Simulation summary

Compound & Space group & System & measured & Method & Remark & Result \\
\hline
monoclinic Pb3Hg2Sn3S8 & Cm & - & - & DFT-PBEsol & - & E_f -0.4 eV per atom \\
Mg4WTe3O16 & C2 & -2% biaxial strain in the (001) plane & - & DFT-HSE06 & - & calculated minimum vertical band gap 4.345 eV; energy relative to the unstrained structure 8.296 meV/atom; average in-plane stress (tensile positive) -6.001 GPa \\
orthorhombic CaMn2O5 & Pmmn & - & - & AM05 & - & largest atomic spin magnetic moment 2.421 μ_B \\
Mg2Zn2SeTe3 & P-4m2 & - & - & MACE-MPA-0 (machine-learned potential) & - & atomic volume 30 Å^3/atom \\
triclinic C14H4Te12 & P-1 & at 1.5 GPa & - & rVV10 & - & atomic volume 19 Å^3/atom \\
trigonal FeNi2Co9N3 & P-3m1 & - & - & SevenNet-l3i5 (machine-learned potential) & - & atomic volume 10 Å^3/atom \\
rhombohedral ordered CdS0.5Se0.5 & R-3m & +3% shear strain between [1-100] and [11-20] & - & DFT-r2SCAN & - & mean nearest-neighbour (NN) spacing 2.745 Å; shortest bond length from Se to its first coordination sphere 2.803 Å; longest Se–neighbour distance in the first coordination sphere 2.842 Å \\
In2Al4N5Sb & P3m1 & - & - & DFT-HSE06 & - & density of electronic states g(E) within roughly 0.4 eV on either side of the Fermi level 0.081 states/eV per atom \\
tetragonal BaMgPF & P4/nmm & - & - & DFT-HSE06 & - & calculated minimum vertical band gap 2.487 eV \\
cubic MgNi2Ga & Fm-3m & on the lattice of MgPd2Ga & - & DFT-r2SCAN & - & mean nearest-neighbour (NN) spacing 2.684 Å; average of the 8 shortest interatomic distances from the Ni site 2.684 Å \\
trigonal Li2TeF6 & P-31m & P-31m order with 67% unlike pairs & - & DFT-HSE06 & - & calculated E_gap 5.5 eV \\
tetragonal Sr3Tl & P4/mmm & - & - & DFT-PBEsol & - & atomic volume 42 Å^3/atom \\
triclinic Sb6SeS5 & P1 & - & - & rev-vdW-DF2 & - & calculated E_gap 0.0 eV \\
orthorhombic lithium metathiogermanate (Li2GeS3) & Imm2 & - & - & DFT-HSE06 & - & calculated E_gap 2.4 eV \\
cubic Cd6HfO8 & Fm-3m & at 2 GPa & - & DFT-PBEsol & doubtful: the gap is so narrow that the bands may be crossed or inverted & calculated minimum vertical band gap 0.125 eV \\
orthorhombic CsLuCdS3 & Cmcm & - & - & DFT-r2SCAN & - & calculated E_gap 3.2 eV \\
tetragonal LuMgSn2 & P4/nmm & - & - & DFT-r2SCAN & - & bulk elastic modulus 61 GPa \\
Cu2ZnSnS4 & Ama2 & +2.4% uniaxial strain along [100] & unstrained Cu2ZnSnS4 (I-4): refractive index 2.694 (at 1549.8 nm, 300 K, spectroscopic ellipsometry) & DFT-PBEsol & - & spectral reflectance at 589 nm 25.11 %; refractive index at 589 nm 2.783; 589 nm extinction coefficient 0.745; refractive index at 193 nm 2.135; 193 nm extinction coefficient 2.108 \\
monoclinic Co3NiGe4 & Pm & - & - & DFT-r2SCAN & - & average of the 10 shortest interatomic distances from the Co site 2.552 Å \\
pyrite palladium diselenide & - & +2% uniaxial strain along [010], other dimensions held & PdSe2 (orthorhombic, Pbca): band gap 0.4 eV (polycrystal, thermal gap, p-type) & DFT-HSE06 & - & calculated E_gap 0.0 eV \\
orthorhombic IrPtNi2Si5 & Imm2 & - & - & DFT-PBEsol & - & density of electronic states g(E) within roughly 0.2 eV on either side of the Fermi level 0.364 states/eV per atom \\
triclinic Sc2HfZr3Al6 & P1 & - & - & N12 & - & density of electronic states g(E) within roughly 0.4 eV on either side of the Fermi level 0.777 states/eV per atom \\
monoclinic AgIn8Bi2 & C2/m & -1.2% biaxial strain in the (100) plane & - & DFT-PBEsol & doubtful & energy relative to the unstrained structure 0.859 meV/atom \\
trigonal ZnCd3STe3 & P3m1 & - & - & DFT-r2SCAN & - & m_h* (harmonic average over directions) 0.234 m0 \\
tetragonal HfCo2P2 & I4/mmm & - & - & DFT-HSE06 & - & calculated E_gap 0.0 eV \\
tetragonal YRh2P2 & P4/nmm & -2% uniaxial strain along [001] & - & DFT-r2SCAN & - & atomic volume 16 Å^3/atom \\
α-tungsten monoboride & I41/amd & at 10 GPa & WB (I41/amd) at ambient pressure: band gap 0 eV (a metal, no gap) & DFT-HSE06 & - & calculated E_gap 0.0 eV \\
tetragonal Ti2TaNbRu2Al10 & I4/mmm & - & - & DFT-PBEsol & - & E_f -0.3 eV per atom \\
BeAg2PbS4 & I-42m & - & - & DFT-PBEsol & - & bulk elastic modulus 66 GPa \\
cubic Rb2NaZnF6 & Fm-3m & - & - & DFT-r2SCAN & - & elastic Debye temperature θ_D 324.6 K \\
trigonal MgCd5SeTe5 & P3m1 & - & - & DFT-HSE06 & doubtful: it includes the strain energy of another functional's geometry & E_f -0.7 eV per atom \\
trigonal In2ZrCl6 & P-3m1 & on the lattice of In2TiCl6 & - & r2SCAN+rVV10 & - & calculated minimum vertical band gap 3.043 eV \\